DFT results

Calculations on HfCr4Zn3 (P4/mmm) (on the lattice of HfCr4Al3) with PET-OMat-S (machine-learned potential) yield a c44 of 81.33 GPa, a Poisson's ratio (Voigt–Reuss–Hill average) of 0.283, a longitudinal wave speed cL in a polycrystal of 4.828 km s⁻¹, a transverse elastic wave velocity in the polycrystal of 2.657 km s⁻¹ and a θD from the mean sound velocity of 358.6 K.
With r2SCAN, we obtain for orthorhombic BaZnCdGa2 (Imm2, orthorhombic) an average volume per atom of 24 Å³ per atom.
Calculations on cubic FeCo2Ga (Fm-3m, cubic) (at 6 gigapascals) with r2SCAN yield an average volume per atom of 11 Å³ per atom. In the lab, FeCo2Ga (Fm-3m) at ambient pressure shows a volume of 11.80 Å³/atom (diffraction).
With PET-OMat-S (machine-learned potential), we obtain for tetragonal V3Ir2 (P4/mmm, tetragonal) a bulk modulus B of 246 GPa.
Calculations on Sr2YVO6 (P21/c) (at 8 GPa) with r2SCAN (remark: doubtful) yield a directionally averaged hole effective mass (harmonic mean) of 3.886 m_0.
Calculations on tetragonal HfPtMn (I4mm, tetragonal) with PET-OMat-S (machine-learned potential) yield a θD from the mean sound velocity of 246.0 K.
With r2SCAN, we obtain for Zn2SiO4-V (Imma) (-2.4% biaxial strain in the (100) plane) an electron band mass of 0.33 m_0.
Calculations on IrSn (P21/c) with r2SCAN yield an E_form of -0.1 eV per atom.
With MACE-MPA-0 (machine-learned potential), we obtain for tetragonal LiFeSe2 (I-42d, tetragonal) (remark: not the ground state) a bulk modulus B of 29 GPa.
Calculations on monoclinic C2H3AuClN (P2_1/m, monoclinic) (at 2 gigapascals) with rVV10 yield an average volume per atom of 13 Å³ per atom.
With PBEsol, we obtain for ZnH12TeO9 (R3) an electron band mass of 1.72 m_0.
With r2SCAN, we obtain for rhombohedral Cs2LuScS4 (R-3m, rhombohedral) an average volume per atom of 27 Å³ per atom.
Calculations on orthorhombic Lu2Cu2SrPbS6 (Amm2, orthorhombic) with HSE06 yield a theoretical minimum direct band gap of 2.696 eV.
Calculations on Hf2Ti2Mn3Ir (Pmmm) (+1.6% biaxial strain in the (100) plane, other dimensions held) with MACE-MPA-0 (machine-learned potential) yield a ΔE vs. the undeformed cell of 8.241 meV/atom and a mean in-plane stress σ∥ (positive = tensile) of 5.218 GPa.
Calculations on tetragonal yttrium orthoferrite (P4mm, tetragonal) with PBEsol (remark: not the ground state) yield a net magnetization of 0.9 μB per atom.
With r2SCAN, we obtain for Re4Fe2CoNi3 (P4mm) a net magnetization of 0.7 μB per atom.
With rev-vdW-DF2, we obtain for rhombohedral potassium hexabromopalladate(IV) (R-3, rhombohedral) (remark: doubtful: the cell is unstable against strain in DFT) a c11 of 20.90 GPa, a c12 of 18.94 GPa, a c13 of 13.90 GPa, a c33 of 27.46 GPa and a c44 of 2.95 GPa.
Calculations on orthorhombic Ti4ReCo (Cmmm, orthorhombic) with HSE06 yield an average volume per atom of 15 Å³ per atom.
With vdW-DF-C09, we obtain for tetragonal Ru7Ir (P4/mmm, tetragonal) a density of states N(E) averaged over approximately EF ± 0.2 eV of 1.568 states/eV per atom, a spin polarisation near the Fermi level of -2.89 % and a maximum site-projected spin moment of 0.541 μB.
Calculations on monoclinic AcLaTl2Te3Se (C2/m, monoclinic) (Cm-ordered, unlike-pair fraction 42%) with r2SCAN yield an E_form of -1.4 eV per atom.
With r2SCAN+SOC, we obtain for AgAl4 (R-3m) (-2.4% uniaxial strain along [1-100]) a density of states N(E) averaged over approximately EF ± 0.2 eV of 0.286 states/eV per atom.
Calculations on orthorhombic Fe8Au (Immm, orthorhombic) (ferromagnetically ordered) with PBEsol yield a theoretical Eg of 0.0 eV.
With PBEsol, we obtain for tetragonal V5CrRu4 (P4/mmm, tetragonal) a frequency of the lowest Γ-point optical mode (negative values denote imaginary frequencies) of 66.93 cm⁻¹.
With HSE06, we obtain for Ni5InCu4Bi2 (Cm) (on the lattice of Ni5AgCu4Bi2) a density of states N(E) averaged over approximately EF ± 0.4 eV of 0.354 states/eV per atom.
With MACE-MPA-0 (machine-learned potential), we obtain for ThCr2Ge2 (I4/mmm) an average volume per atom of 18 Å³ per atom.
With PBEsol, we obtain for Zn3STe2 (P3m1) (+1% uniaxial strain along [1-100]) (remark: doubtful: the gap is so narrow that the bands may be inverted) a directionally averaged hole effective mass (harmonic mean) of 0.222 m_0.
Calculations on Pt3CuAl4 (Pmmm) with r2SCAN yield a density of states N(E) averaged over approximately EF ± 0.2 eV of 0.264 states/eV per atom.
Calculations on tetragonal Si5C3 (P-4m2, tetragonal) (at 1.5 gigapascals) with HSE06 yield a theoretical Eg of 0.0 eV.
With PBEsol, we obtain for hexagonal Sc5Al3C (P6_3/mcm, hexagonal) an E_form of -0.4 eV per atom.
Calculations on trigonal ScInSe2O8 (P-3m1, trigonal) with PBEsol yield an E_form of -1.3 eV per atom.
With SevenNet-0+D3(BJ) (machine-learned potential), we obtain for monoclinic C4H12CuN2O4 (P2_1/c, monoclinic) (at 0.5 gigapascals) an average volume per atom of 8 Å³ per atom. When C4H12CuN2O4 (P21/c) at ambient pressure is measured, the volume is 8.71 Å³/atom (295 K, diffraction).
With LDA, we obtain for inverse Heusler Mn2CoGe (F-43m, cubic) (biaxially strained by -0.75% in the (001) plane) a μ_orb of the most magnetic element of 0.013 μB, a ΔE vs. the undeformed cell of 0.668 meV/atom and a mean in-plane stress σ∥ (positive = tensile) of -1.409 GPa.